First-principles data

strontium zirconium oxide (SrZrO3) [R3m] | PET-MAD-S 1.6+D3(BJ) (machine-learned potential) (remark: without LO-TO splitting) | top zone-centre optical mode 574 cm^-1
Ge3SSeTe [P3m1], -2.25% biaxial (11-20) strain at constant perpendicular cell length | DFT-PBE | average nearest-neighbor distance 2.664 Å | shortest Se–neighbor distance in the first coordination shell 2.653 Å
monoclinic double perovskite strontium cobalt tungstate | PBE+U | volume per atom 13.0 Å^3/atom; vs experiment: volume = 12.39 Å³/atom (diffraction)
BrGaMnSe2 [P2/m] | DFT-PBEsol (remark: not the ground state) | volume per atom 23.6 Å^3/atom
Pb3STe2 [I4/mmm], (001) biaxial strain, ε = -1.6% | DFT-r2SCAN | volume per atom 31.4 Å^3/atom
La2N2S2Sn [P-6m2] | PET-MAD-S 1.6 (machine-learned potential) | c11 156.5 GPa | c12 69.09 GPa | c13 36.46 GPa | c33 226.2 GPa | c44 -34.01 GPa
AgIn2Sn2 [I4/mmm], uniaxially strained by +2% along [110] | DFT (LDA) | volume per atom 23.5 Å^3/atom
Nb3O8Ta [Cmmm], uniaxially strained by -0.5% along [001] | DFT-PBE | N(E) within ~0.4 eV of E_F 0.442 states/eV per atom
B27 titanium monosilicide, uniaxially strained by +3% along [001] | DFT-PBE | lowest zone-centre optic mode frequency (negative when imaginary) 157.4 cm^-1
tetragonal ZrOS [P4/nmm], -2% uniaxial strain along [110] | DFT-PBEsol | mean transverse strain ε_trans 0.524 %
rhombohedral elemental antimony [R-3m], starting from the R-3m structure | MACE-MPA-0 (machine-learned potential) (remark: doubtful: it includes the strain energy of another functional's geometry) | E − E(Pm-3m) -26.87 meV/atom
gallium monosulfide (GaS), sheet | DFT-PBEsol | lowest zone-centre optic mode frequency (negative when imaginary) 67.21 cm^-1
murdochite-type MnNi6O8 | DFT-PBEsol (remark: not the ground state) | calculated VBM–CBM gap 0.00 eV
AsClNi2 [P4mm] | DFT (LDA) | volume per atom 15.6 Å^3/atom
Cr2NbSi6 [C222], (001) biaxial strain, ε = -2% | TPSS | N(E) within ~0.2 eV of E_F 0.472 states/eV per atom
AuCuSb [Pmm2], -1.5% biaxial strain in the (001) plane, other dimensions held | PBEsol+D3(BJ) | calculated VBM–CBM gap 0.00 eV